Simulation summary

Formula  Symmetry  Method  Result  measured
rock salt MgS  -  r2SCAN meta-GGA  shear modulus (VRH average) 58.47 GPa; aggregate Young's modulus Y (VRH) 141.6 GPa; elastic modulus C11 154.3 GPa; elastic modulus C12 45.11 GPa; elastic modulus C44 61.19 GPa  -
tetragonal Ti₂W₂RuCu₃  I4mm, No. 107  MACE-MPA-0 (machine-learned potential)  shear modulus (VRH average) 35.22 GPa; aggregate Young's modulus Y (VRH) 99.59 GPa; elastic modulus C11 295.8 GPa; elastic modulus C12 116.3 GPa; elastic modulus C13 164.6 GPa; elastic modulus C33 251.9 GPa  -
wurtzite InN  P6₃mc, No. 186  GFN1-xTB (tight binding)  shear modulus (VRH average) 28.57 GPa; aggregate Young's modulus Y (VRH) 76.25 GPa; elastic modulus C11 118.8 GPa; elastic modulus C12 56.97 GPa; elastic modulus C13 52.35 GPa; elastic modulus C33 131.1 GPa  C12 = 104 GPa (298 K); InN (P63mc): C11 = 225 GPa (film, grazing-incidence inelastic x-ray scattering), C13 = 108 GPa (film, grazing-incidence inelastic x-ray scattering), C33 = 265 GPa (film, grazing-incidence inelastic x-ray scattering)
tetragonal Sr₂InSbO₆  P4/mmm, No. 123  r2SCAN meta-GGA  shear modulus (VRH average) 76.91 GPa; aggregate Young's modulus Y (VRH) 196.6 GPa; elastic modulus C11 307.1 GPa; elastic modulus C12 85.07 GPa; elastic modulus C13 71.69 GPa  -